DFT results

With LDA (VWN), we obtain for ZrBr (zirconium monobromide) [R-3m, rhombohedral] (remark: doubtful) a density of states within about 0.2 eV of the Fermi energy of 0.205 states/eV per atom. Calculations on B2 RhY (pressurized to 2 GPa) with PW91 yield a mean atomic volume of 20 Å3/atom. Measurements on RhY (Pm-3m) at ambient pressure find a volume of 19.77 Å³/atom (diffraction).